Task: estimate the PET-OMat-S (machine-learned potential) result for grattarolaite (Fe3O7P) (R3m) (+2.4% biaxial strain in the (0001) plane) (remark: not the ground state).
Answer: energy relative to the unstrained structure 7.618 meV atom⁻¹ and mean biaxial stress (tension positive) 4.238 GPa

Q: What does SevenNet-0 (machine-learned potential) give for FeLaS3 (Pm-3m)?
A: The incompressibility is 84 GPa.

Q: What does GGA-PBE give for AgFe2LiO4 (P2/m)?
A: The largest local magnetic moment (spin contribution) is 3.966 μB.

In the lab, unstrained Te (P3221) shows a highest zone-centre phonon of 142 cm⁻¹ (Raman).
Q: What does PBE+D3(BJ) give for trigonal Te (-0.75% biaxial strain in the (11-20) plane) (remark: without LO-TO splitting)?
A: The highest optical phonon frequency at Γ is 129 cm⁻¹.

Q: What does HSEsol give for an atomically thin sheet of Se2V (remark: doubtful: this k-mesh is coarse for a metal)?
A: The vacuum work function is 5.17 eV.

Task: estimate the GGA-PBEsol result for LaLi2InO4 (C2/m) (at 10 GPa).
Answer: calculated electronic band gap 2.39 eV

Task: estimate the r²SCAN result for C3HfSi2 (P3m1).
Answer: E_f -0.20 eV/atom

Q: What does GGA-PBEsol give for ScAlO3 (R3m) (-2% uniaxial strain along [11-20])?
A: The calculated electronic band gap is 3.99 eV.

Task: estimate the PET-OMat-S (machine-learned potential) result for Ba2FeVO6 (Pmm2) (-4.5% biaxial strain in the (100) plane, other dimensions held).
Answer: energy relative to the unstrained structure 45.86 meV atom⁻¹ and mean biaxial stress (tension positive) -13.95 GPa

Q: What does PBE+U give for TlFeVF6 (Imma)?
A: The E_f is -2.78 eV/atom.

Task: estimate the GW (G₀W₀@PBE) result for perovskite F3KZn.
Answer: calculated electronic band gap 7.27 eV

Task: estimate the GGA-PBEsol result for Ag2Ni3SbO8 (R-3m) (at 4 GPa).
Answer: a-axis lattice constant 5.910 Å, unit cell dimension c 15.31 Å, crystallographic density Dx 6.900 g/cm^3, mean nearest-neighbour distance 1.975 Å, min. Ni–1NN distance 1.888 Å and longest Ni bond length in the first coordination shell 2.004 Å

Q: What does vdW-DF-cx give for InO3Sc (R32) (remark: doubtful)?
A: The direction-averaged hole mass mh (harmonic mean) is 1.394 mₑ.

Task: estimate the GGA-PBE result for AgAs3Cu4S4 (Pm).
Answer: average DOS within approximately ±0.4 eV of the Fermi level 0.328 states/eV per atom

Q: What does GGA-PBEsol give for CoCuSn2Ta2 (P3m1) (on the lattice of Hf2CoCuSn2) (remark: doubtful)?
A: The average DOS within approximately ±0.2 eV of the Fermi level is 0.462 states/eV per atom.

Task: estimate the GGA-PBE result for CdCoO3 (R-3).
Answer: crystallographic density Dx 6.449 g/cm^3, mean nearest-neighbour distance 1.951 Å, a-axis lattice constant 5.100 Å, unit cell dimension c 15.04 Å and shortest Co nearest-neighbor distance 1.886 Å

Task: estimate the GGA-PBE result for an atomically thin sheet of NbS2Se2W.
Answer: average DOS within approximately ±0.2 eV of the Fermi level 0.517 states/eV per atom

Q: What does rigid-ion Morse (force field) give for O8Si3Sn (Immm) (-3% biaxial strain in the (001) plane)?
A: The energy relative to the unstrained structure is 37.62 meV atom⁻¹ and the mean biaxial stress (tension positive) is -22.93 GPa.

Q: What does r²SCAN give for LiPN2 (I-42d) (-1% biaxial strain in the (001) plane)?
A: The direction-averaged hole mass mh (harmonic mean) is 1.314 mₑ.

Task: estimate the GGA-PBE result for CoNiSi (P3m1) (on the lattice of PtNiSi).
Answer: mean nearest-neighbour distance 2.371 Å and mean distance d_avg of the 10 nearest atoms from the Co site 2.604 Å

Q: What does MS2 give for HgPb5S3Te3 (P3m1)?
A: The E_f is -0.17 eV/atom.

Q: What does GGA-PBEsol give for B-type Sc2O3 (C2/m)?
A: The min. O–1NN distance is 2.032 Å and the longest O bond length in the first coordination shell is 2.505 Å.

Task: estimate the GGA-PBEsol result for Cu2TaZr (P4mm).
Answer: mean atomic volume 15.7 Å^3/atom

In experiments on TiS2 (P-3m1), the volume is 18.96 Å³/atom (diffraction).
Task: estimate the DFT-LDA result for TiS2 (P-3m1).
Answer: mean atomic volume 17.2 Å^3/atom

Q: What does PET-OMat-S (machine-learned potential) give for LaNaO4V (I4mm)?
A: The C44 is 52.70 GPa.

In experiments on AsMnNa (P4/nmm), a = 4.199 Å (powder, 14 K, neutron diffraction) and the density is 4.09 g/cm³ (Cu2Sb type, measured density).
Task: estimate the GGA-PBEsol result for AsMnNa (P4/nmm).
Answer: a-axis lattice constant 4.029 Å, unit cell dimension c 7.032 Å, crystallographic density Dx 4.447 g/cm^3 and mean nearest-neighbour distance 2.665 Å

Task: estimate the AM05 result for CrPtPdNi (Cmmm).
Answer: net magnetic moment μ 0.58 μB/atom

Task: estimate the PBE0@PBE result for Mg2SSe (P-4m2) (+1% uniaxial strain along [110], other dimensions held).
Answer: calculated electronic band gap 4.45 eV

Q: What does HSE06@PBE give for W2Se3S (Cm) (+3% biaxial strain in the (100) plane)?
A: The calculated electronic band gap is 1.11 eV.

Task: estimate the r2SCAN+D3(BJ) result for 2H-NbSe2 (P6_3/mmc) (-1% biaxial strain in the (0001) plane).
Answer: average DOS within approximately ±0.2 eV of the Fermi level 0.851 states/eV per atom, energy relative to the unstrained structure 2.902 meV atom⁻¹ and mean biaxial stress (tension positive) -2.065 GPa

Q: What does GGA-PBEsol give for AlGaIn2O6 (P-6m2) (on the lattice of Sc2GaAlO6) (remark: doubtful)?
A: The direction-averaged hole mass mh (harmonic mean) is 1.691 mₑ.

Q: What does GGA-PBEsol give for an atomically thin sheet of Al2SSe (remark: without LO-TO splitting)?
A: The highest optical phonon frequency at Γ is 486 cm⁻¹.